{"compound": "In5P3As2", "space_group": "Cm", "method": "r2SCAN", "remark": "doubtful: it includes the strain energy of another functional's geometry", "energy of formation [eV per atom]": -0.37}
{"compound": "In3GaAs2P2", "space_group": "Amm2", "method": "MACE-MPA-0+D3(BJ) (machine-learned potential)", "bulk modulus [GPa]": 66}
{"compound": "CdZnTe2", "space_group": "P3m1", "system": "(11-20) surface, 9.0 Å film", "method": "HSEsol", "ionization potential [eV]": 5.99}
{"compound": "AuCuSb2", "space_group": "P-3m1", "system": "(10-10) surface, 11.3 Å film", "method": "PBE", "density of states within about 0.2 eV of the Fermi level [states/eV per atom]": 0.313}
{"compound": "MoW2Se3Te3", "system": "2D form", "method": "Stillinger-Weber (force field)", "remark": "doubtful: the cell and its end members may not have kept one structure", "energy of mixing from WSeTe and MoSeTe as such sheets [meV/atom]": 0.001}
{"compound": "PbSiGe2", "space_group": "R3m", "system": "(11-20) surface, 4.2 Å film", "method": "PBE", "mean distance to the nearest neighbour [Å]": 2.497, "distance between the film's outermost nuclei [Å]": 3.114, "shortest distance between two atoms [Å]": 2.394}
{"compound": "Hf2Au", "system": "(110) thin film, about 9 Å thick, with Cd for the outermost Au", "method": "PBEsol", "work function [eV]": 4.36}
{"compound": "2H-silver", "system": "neutral native Ag interstitial (Ag_i), under -0.75% of biaxial strain in the (0001) plane, 36-atom cell, from the pure elements", "method": "PET-OMat-S (machine-learned potential)", "defect formation energy [eV]": 3.24}
{"compound": "Pt3Se4Te2", "space_group": "P3m1", "system": "2D form, 2 layers", "method": "LDA", "density of states within about 0.2 eV of the Fermi level [states/eV per atom]": 0.314}
{"compound": "Ga3Al2As2P3", "space_group": "Cm", "method": "LDA", "mean distance from P to its 4 nearest neighbours [Å]": 2.353, "mean distance from As to its 4 nearest neighbours [Å]": 2.423}
{"compound": "wurtzite zinc selenide", "method": "r2SCAN", "calculated smallest direct gap [eV]": 1.918, "observed": "band gap = 2.8 eV (wurtzite, 300 K, direct)"}
{"compound": "Hf3ZrO8", "space_group": "P-4m2", "system": "neutral F interstitial (F_i), 48-atom cell", "method": "PBEsol", "calculated widest gap near the Fermi level [eV]": 4.313, "calculated gap between filled and empty levels [eV]": 0.000}
{"compound": "MgY2Ge2", "space_group": "P4/mbm", "method": "PBE", "lattice constant a [Å]": 7.280, "lattice constant c [Å]": 4.248}
{"compound": "CeIr2", "space_group": "Fd-3m", "system": "Fe substituting for Ir (Fe_Ir), 1 in 16", "method": "PBE", "remark": "doubtful", "net spin moment of the cell [μB]": 1.856}
{"compound": "orthorhombic zinc germanium nitride", "space_group": "Pna2_1", "method": "MACE-MPA-0 (machine-learned potential)", "volume [Å³ per atom]": 11.8, "observed": "volume = 11.40 Å³/atom (diffraction)"}
{"compound": "WMoSi4", "space_group": "P2_1/m", "system": "(010) surface, 9.0 Å film", "method": "rSCAN", "remark": "doubtful: it includes the strain energy of another functional's geometry", "surface energy [J/m²]": 2.30}